DFT results

PBEsol run on wurtzite MgO (P63mc) finished: incompressibility = 114 GPa [measured: MgO (periclase, Fm-3m): bulk modulus 162.2 GPa (adiabatic, ultrasonic)]
MACE-MPA-0 (machine-learned potential) run on LiAgGa2 (No. 10) finished: incompressibility = 49 GPa
PBEsol run on YNi3 (No. 221) finished: incompressibility = 135 GPa
MACE-MPA-0 (machine-learned potential) run on CoFe3B4 (No. 6) finished: incompressibility = 256 GPa
GFN1-xTB (tight binding) run on PdCo2NiSi8 (No. 12) finished: incompressibility = 128 GPa
PET-OMat-S (machine-learned potential) run on B2 AlCo (No. 221) finished: incompressibility = 176 GPa [measured: bulk modulus 162 GPa (CsCl type)]
PBEsol run on Pt7Ag (Fm-3m) finished: incompressibility = 266 GPa
PBEsol run on PdAu3 (No. 221), on the lattice of NiAu3 finished: incompressibility = 249 GPa
PET-OMat-S+D3(BJ) (machine-learned potential) run on ordered GaSbS1.5Te1.5 (No. 8) finished: incompressibility = 25 GPa
SevenNet-0 (machine-learned potential) run on L12 Pt3In (Pm-3m) finished: incompressibility = 194 GPa
PBE run on CaTiO2Te (No. 123) finished: incompressibility = 88 GPa
PBE+D3(BJ) run on Zn3S2Se (No. 21) finished: incompressibility = 80 GPa
PBEsol run on K3TiF7 (P4/mbm) finished: incompressibility = 34 GPa
PBE run on diamond-cubic Ge (Fd-3m) finished: incompressibility = 60 GPa [measured: bulk modulus 77 GPa (experimental reference value)]
PET-MAD-S 1.6 (machine-learned potential) run on InB2Sb3 (Imm2) finished: incompressibility = 74 GPa
MACE-MPA-0 (machine-learned potential) run on Ca2TiSiO6 (P4/mmm) finished: incompressibility = 194 GPa [measured: Ca2TiSiO6 (Fm-3m): bulk modulus 188 GPa (ultrasonic interferometry)]
MACE-MPA-0 (machine-learned potential) run on ordered Si0.5Ge0.5 (No. 194) finished: incompressibility = 77 GPa
rigid-ion Morse (force field) run on zinc metastannate (No. 148), on the lattice of ZnGeO3 finished: incompressibility = 325 GPa
MACE-MPA-0 (machine-learned potential) run on TiNbRh4 (No. 216) finished: incompressibility = 213 GPa
SevenNet-l3i5 (machine-learned potential) run on SrMg4Hf (No. 187) finished: incompressibility = 38 GPa
PET-OMat-S (machine-learned potential) run on InAl6 (No. 12) finished: incompressibility = 57 GPa
PBE run on TaAl (No. 187) finished: incompressibility = 155 GPa
LDA run on silver cobalt oxide (No. 166), on the lattice of NaCoO2 finished: incompressibility = 333 GPa
LDA run on Cu3Au-type NbIr3, at 7.5 GPa finished: incompressibility = 398 GPa